Computed values

Within r²SCAN, NbRu4MoC6 (P-6m2) is found to have an electronic DOS in a window of about ±0.4 eV centered on the Fermi energy of 0.493 states/eV per atom.

FeSb2 (No. 58) was studied in GGA-PBEsol (remark: doubtful), where its electronic DOS in a window of about ±0.4 eV centered on the Fermi energy equals 0.667 states/eV per atom and its spin polarization near E_F equals -57.38 %.

BrF3 (No. 36) (under uniaxial strain of +1% in the [001] direction) was studied in PET-OMat-S+D3(BJ) (machine-learned potential) (remark: doubtful: it relaxed to a cell whose proportions differ from the given one's by over 8%), where its volume per atom equals 16.6 A^3/atom. When unstrained BrF3 (Cmc21) is measured, the volume is 16.07 Å³/atom (diffraction).

Within GGA-PBE, wurtzite AlN (No. 186) (ε_biax = +1% in the (10-10) plane, all other strains zero) is found to have a static dielectric constant ε_0 of 8.9. Measurements on unstrained AlN (wurtzite, P63mc) find a static permittivity of 8.8.

Within WC, RhCd2 (No. 123) is found to have an electronic DOS in a window of about ±0.2 eV centered on the Fermi energy of 0.355 states/eV per atom, an average v_F of 7.491 10⁵ m/s, a Hill shear modulus of 48.59 GPa, a VRH Young's modulus of 126.6 GPa, an elastic stiffness constant C11 of 190.9 GPa and an elastic stiffness constant C12 of 35.19 GPa.

Na2Mg5Sn3 (No. 139) was studied in GGA-PBEsol, where its ΔH_f equals -0.20 eV/atom.

CoNiAl2 (No. 123) (+3% (001) biaxial strain) was studied in GGA-PBEsol, where its theoretical electronic band gap equals 0.00 eV.

Within EAM (force field), PtAu (P-6m2) (+1.5% biaxial strain in the (0001) plane) is found to have a volume per atom of 17.4 A^3/atom.

Within PET-OMat-S (machine-learned potential), ZrCr2N3 (No. 139) (remark: not the ground state) is found to have a Hill shear modulus of 95.34 GPa, a VRH Young's modulus of 241.3 GPa, an elastic stiffness constant C11 of 319.5 GPa, an elastic stiffness constant C12 of 102.8 GPa, an elastic stiffness constant C13 of 73.58 GPa and an elastic stiffness constant C33 of 408.3 GPa.

γ-P3N5 (Imm2) was studied in PBEsol+D3(BJ), where its theoretical electronic band gap equals 2.60 eV. When P3N5 (amorphous) is measured, the optical gap is 5.1 eV (film, approximate value).

Cu2TlSe2 (No. 139) was studied in GGA-PBE, where its electronic DOS in a window of about ±0.2 eV centered on the Fermi energy equals 0.487 states/eV per atom.

A freestanding sheet of HfSn2S6 was studied in HSE03, where its theoretical direct gap E_g,dir equals 2.135 eV.

Within r²SCAN, RuIr2NbO8 (No. 44) (+3% shear, axes [100] and [010]) is found to have an electronic DOS in a window of about ±0.4 eV centered on the Fermi energy of 0.389 states/eV per atom.

antifluorite Mg2Pb (under uniaxial strain of -3% in the [001] direction) was studied in PET-OMat-S (machine-learned potential), where its volume per atom equals 27.1 A^3/atom. In the lab, unstrained Mg2Pb (Fm-3m) shows a volume of 26.62 Å³/atom (diffraction).

Co3GaN (No. 221) was studied in WC, where its volume per atom equals 10.2 A^3/atom.

Within GGA-PBE, Sc4InN5 (No. 71) (+1.6% (010) biaxial strain) is found to have a longest In bond length in the first coordination shell of 2.391 Å and a lattice strain perpendicular to the (010) planes of -1.046 %.